DFT results

- wurtzite AlP (space group P63mc): PBE+D3 volume 20.6 Å³/atom
- ilmenite-type ZnSnO3 (space group R-3): PBE+D3 volume 11.9 Å³/atom
- strontium tin phosphide SrSnP (space group P4/nmm): MACE-MPA-0 (machine-learned potential) volume 28.9 Å³/atom
- SnSiGe2O8 (space group P-1): rigid-ion Morse (force field) volume 9.7 Å³/atom
- TlInS2-II: PET-MAD-S 1.6 (machine-learned potential) volume 24.3 Å³/atom [experimental value: volume 23.39 Å³/atom (diffraction)]
- scandium gallium aluminum phosphide ScGaAl2P4 (space group P4/mmm): r²SCAN+rVV10 volume 16.9 Å³/atom
- HfZr3Au6In6 (space group I-42m): r2SCAN volume 20.0 Å³/atom
- GeHf4SnN8 (space group Pm): PBE volume 15.6 Å³/atom
- ordered Mg0.25Zn0.75O (space group Cm): rigid-ion Morse (force field) volume 11.7 Å³/atom
- RbMg4LuSb4 (space group P2/m): SevenNet-l3i5 (machine-learned potential) volume 30.0 Å³/atom
- aluminum indium gallium nitride AlIn2GaN4 (space group P-42m): PBE+D3 volume 13.3 Å³/atom
- FeTi2S2Se2 (space group C2/m): PBEsol volume 15.7 Å³/atom
- Bi2SSeTe (space group R3m): LDA volume 28.1 Å³/atom
- GaAlO3 (space group R3c): PBE volume 9.5 Å³/atom
- Pd6SiGe2 (space group P-6): PET-OMat-S (machine-learned potential) volume 15.1 Å³/atom
- LaPd2AsP (space group I4mm): r2SCAN volume 18.6 Å³/atom